Task: estimate the PBE+SOC result for YB2 (P6/mmm) (on the lattice of LuB2).
Answer: density of states within about 0.2 eV of the Fermi level 0.319 states/eV per atom and mean Fermi velocity 5.941 10⁵ m/s

Task: estimate the AM05 result for CuZnO2 (I-42d) (remark: doubtful: the smearing may have much effect on the result).
Answer: density of states within about 0.2 eV of the Fermi level 0.928 states/eV per atom, spin polarisation near the Fermi level -3.81 % and largest spin moment on one atom 0.094 μB

Q: What does r²SCAN give for HfMoTi2N4 (P4mm)?
A: The density of states within about 0.2 eV of the Fermi level is 0.479 states/eV per atom.

Q: What does GGA-PBEsol give for In (I4/mmm)?
A: The density of states within about 0.2 eV of the Fermi level is 0.448 states/eV per atom, the mean Fermi velocity is 15.11 10⁵ m/s, the Drude plasma energy (mean over directions) is 10.76 eV, the Drude plasma energy (in the basal plane) is 10.95 eV, the Drude plasma energy (along c) is 10.37 eV and the resistivity times mean free path, ρλ (mean over directions) is 6.915 10⁻¹⁶ Ω m².
Measurements on In (I4/mmm) find a plasma energy of 10.9 eV (unrestricted Drude plus two-Lorentz fit).

Q: What does GGA-PBEsol give for Mo2Al3 (I4/mmm)?
A: The density of states within about 0.2 eV of the Fermi level is 0.527 states/eV per atom, the shear modulus (Hill average) is 65.39 GPa, the Young's modulus (Hill average) is 171.7 GPa, the elastic constant C11 is 182.8 GPa, the elastic constant C12 is 149.4 GPa and the elastic constant C13 is 113.7 GPa.

Task: estimate the GGA-PBE result for Cu3Al (Pm-3n).
Answer: density of states within about 0.2 eV of the Fermi level 0.266 states/eV per atom

Q: What does WC give for AuCu3-type ScIn3 (Pm-3m)?
A: The density of states within about 0.2 eV of the Fermi level is 0.477 states/eV per atom.

Task: estimate the GGA-PBE result for TaSiC2 (P-6m2).
Answer: density of states within about 0.2 eV of the Fermi level 0.431 states/eV per atom